{"formula": "Sc6AlGaSi4", "sg": "No. 12", "case": "biaxial ε∥ = -0.8%, (001) plane", "xc": "vdW-DF2", "average volume per atom [Å³ per atom]": 19}
{"formula": "In2AlGa3As4P2", "sg": "No. 8", "xc": "GFN1-xTB (tight binding)", "average volume per atom [Å³ per atom]": 24}
{"formula": "lanthanum monogermanide", "sg": "No. 62", "xc": "DFT-LDA", "average volume per atom [Å³ per atom]": 25, "experiment": "LaGe (Cmcm): volume 26.46 Å³/atom (diffraction)"}
{"formula": "Tl4GeBi2S", "sg": "I-42m", "xc": "DFT-LDA", "average volume per atom [Å³ per atom]": 34}
{"formula": "corundum-type indium sulphide", "xc": "GGA-PBEsol", "average volume per atom [Å³ per atom]": 22, "experiment": "volume 21.83 Å³/atom (diffraction)"}
{"formula": "WIrGe", "sg": "F-43m", "xc": "PBEsol+SOC", "average volume per atom [Å³ per atom]": 17}
{"formula": "ZrAuCu", "sg": "P-6m2", "xc": "GGA-PBEsol", "average volume per atom [Å³ per atom]": 16}
{"formula": "Sr2CAs2ClBr", "sg": "No. 8", "xc": "HSE", "average volume per atom [Å³ per atom]": 30}
{"formula": "Ca6Te2S3Se", "sg": "C2", "xc": "GGA-PBEsol", "average volume per atom [Å³ per atom]": 26}
{"formula": "SrMgAuSi2", "sg": "No. 22", "xc": "optPBE-vdW", "average volume per atom [Å³ per atom]": 21}
{"formula": "CdAl2SeTe3", "sg": "P1", "case": "+3% uniaxial strain along [010]", "xc": "r²SCAN", "average volume per atom [Å³ per atom]": 32}
{"formula": "GeTa2C2Sn", "sg": "No. 119", "xc": "HSE", "average volume per atom [Å³ per atom]": 17}
{"formula": "La6Cu2SiGeSe14", "sg": "No. 143", "xc": "GGA-PBEsol", "average volume per atom [Å³ per atom]": 25}
{"formula": "SrPb5Te6", "sg": "C2/m", "case": "at 3 GPa", "xc": "PET-OMat-S (machine-learned potential)", "average volume per atom [Å³ per atom]": 34}
{"formula": "Sr2CaMg6N6", "sg": "No. 162", "xc": "r²SCAN", "average volume per atom [Å³ per atom]": 14}
{"formula": "BaSb", "sg": "P-62m", "xc": "r²SCAN", "average volume per atom [Å³ per atom]": 44}
{"formula": "Rb2SnZn2Te4", "sg": "C2/m", "xc": "PET-OMAD-S (machine-learned potential)", "average volume per atom [Å³ per atom]": 33}
{"formula": "Cs4AuHCl2", "sg": "No. 10", "xc": "r²SCAN", "average volume per atom [Å³ per atom]": 43}
{"formula": "Nb4V2CuAu3", "sg": "Amm2", "xc": "r²SCAN", "average volume per atom [Å³ per atom]": 16}
{"formula": "LN", "sg": "No. 99", "xc": "HSE", "average volume per atom [Å³ per atom]": 12, "experiment": "LiNbO3 (R3c): volume 10.62 Å³/atom (300 K, diffraction)"}
{"formula": "Zn2Sn2AsBiSb2", "sg": "C2", "xc": "r²SCAN", "average volume per atom [Å³ per atom]": 31}
{"formula": "Pb2HfSe4", "sg": "I4/mmm", "xc": "MACE-MPA-0 (machine-learned potential)", "average volume per atom [Å³ per atom]": 29}
{"formula": "Al5N2P3", "sg": "No. 44", "xc": "WC", "average volume per atom [Å³ per atom]": 16}
{"formula": "NdTaSbO", "sg": "No. 129", "xc": "GGA-PBEsol", "average volume per atom [Å³ per atom]": 19}